Computed values

Measurements on YbS (Fm-3m) find a formation enthalpy of -97.9 kcal/mol (298 K). When rock-salt YbS (space group Fm-3m) is calculated with DFT-r2SCAN, the ΔHf is -2.39 eV/atom.
In experiments on RbI (Fm-3m), the formation enthalpy is -328 kJ/mol (298 K). We ran BEEF-vdW, with its ensemble's spread on rock-salt RbI (space group Fm-3m) and found that its ΔHf is -1.58 eV/atom.
When Y5Pb3 (space group P63/mcm) is calculated with vdW-DF2, the a-axis lattice constant is 9.240 Å and the c is 6.797 Å.
As measured, CoSb3 (Im-3) has a shear modulus of 61 GPa (skutterudite, 298 K, 99% dense), a Young's modulus of 136 GPa (skutterudite, 298 K, 99% dense) and a Poisson's ratio of 0.22. When CoSb3 skutterudite is calculated with PBE0, the polycrystalline shear modulus G is 70.7 GPa, the isotropic Young's modulus is 170 GPa, the isotropic transverse contraction ratio is 0.201, the C11 is 211 GPa, the C12 is 36.6 GPa and the C13 is 36.6 GPa.
We ran DFT-PBE on double perovskite Ca2AlTaO6 (remark: of the electrons alone, at long wavelengths) and found that its n is 2.07 and its linear birefringence is 0.0167.
We ran DFT-HSE06 on wolframite InTaO4 (with r2SCAN cell and atomic positions) and found that its calculated band gap is 5.32 eV.
In experiments on B4C (R-3m), the longitudinal speed of sound is 14.07 km/s (ceramic, ultrasonic) and the transverse speed of sound is 8.7 km/s (typical polycrystalline ceramic, density 2.52 g/cm3). In experiments on B4C (rhombohedral, R-3m), the Debye temperature is 1300 K. When B4C (space group Cm) is calculated with BEEF-vdW, the sound velocity, longitudinal is 14.2 km/s, the transverse elastic wave velocity is 8.95 km/s and the Debye temperature (ΘD) is 1507 K.
When La3Te4 (space group I-43d) is calculated with SCAN, the calculated band gap is 0.00 eV.
In experiments on ScPt3 (Pm-3m), a = 3.954 Å (diffraction). We ran DFT-PBE on Cu3Au-type ScPt3 and found that its a-axis lattice constant is 4.005 Å.
When KI (Fm-3m) is measured, the zone-centre LO phonon is 139 cm⁻¹ (rock-salt, single crystal, from assignment of second-order Raman spectra). When B1 KI is calculated with BLYP, the highest vibrational frequency at Γ including longitudinal-transverse optical splitting is 120 cm⁻¹ and the LO(Γ) frequency is 120 cm⁻¹.
Measurements on Zr5Sn3 (P63/mcm) find a formation enthalpy of -569.6 kJ/mol (direct synthesis calorimetry). We ran vdW-DF2 on Zr5Sn3 (space group P63/mcm) and found that its ΔHf is -0.33 eV/atom.
When ZrSe3 (P21/m) is measured, a = 5.411, b = 3.749, c = 9.44 Å (on the paper's own axes). We ran B3LYP on ZrSe3 (space group P21/m) (remark: it relaxed far from the starting structure) and found that its a-axis lattice constant is 5.599 Å, its lattice constant b is 3.831 Å, its c is 14.314 Å and its β is 93.24 °.
Experimentally, Na (Im-3m) has a shear modulus of 2.53 GPa (bcc, 298 K), a Young's modulus of 6.8 GPa (bcc), a Poisson's ratio of 0.342 (bcc), a C11 of 7.41 GPa (300 K) and a C12 of 6.33 GPa (single crystal, 298 K). We ran optB88-vdW on Na (space group Im-3m) and found that its polycrystalline shear modulus G is 2.77 GPa, its isotropic Young's modulus is 7.43 GPa, its isotropic transverse contraction ratio is 0.344, its C11 is 8.8 GPa, its C12 is 7.5 GPa and its C13 is 7.5 GPa.
In the lab, In2O3 (Ia-3) shows a volume of 12.94 Å³/atom (diffraction). When cubic In2O3 is calculated with PET-OMATPES (a learned potential that was trained on r²SCAN), at its own relaxed structure and not DFT's, the volume is 13.2 Å3/atom.
We ran PBEsol-1/2 on Pb7O4(BO3)Br3 (space group C2/c) (with r2SCAN cell and atomic positions) and found that its calculated band gap is 3.20 eV.
Measurements on Ni (Fm-3m) find a = 3.52 Å (fcc, 298 K). We ran DFT-HSE06 on Ni (space group Fm-3m) and found that its a-axis lattice constant is 3.510 Å.